Computed values

Compound, Symmetry, Method, Volume [Å³ per atom], observed
Na4GaI5, "C2/m, no. 12", DFT (PBEsol), 33.1, -
CdI2-type silicon disulfide, "P-3m1, no. 164", r²SCAN+D3(BJ), 18.0, SiS2 (I-42d): volume = 21.34 Å³/atom (diffraction)
Ga2Al2As3Bi, "Fmm2, no. 42", PET-MAD-S 1.6 (machine-learned potential), 24.9, -
3R-niobium disulphide, -, optB86b-vdW, 19.2, -
Mg2TiAl, "F222, no. 22", MACE-MPA-0 (machine-learned potential), 19.0, -
Nb6WZn, "I4/mmm, no. 139", r²SCAN+SOC, 17.3, -
MgCdZn2S4, P-42m, PET-OMAD-S (machine-learned potential), 21.3, -
DyRh2PtB, P4/mmm, HSE06 hybrid DFT, 14.8, -
ScGa2AlN4, R-3m, DFT (PBEsol), 9.6, -
WNbC2, "Pmm2, no. 25", r2SCAN meta-GGA, 11.0, -
PbBi2TiO6, "R3, no. 146", HSE06 hybrid DFT, 15.6, -
ordered MoSi0.5Ge0.5, "Pmmm, no. 47", PET-OMAD-S (machine-learned potential), 14.6, -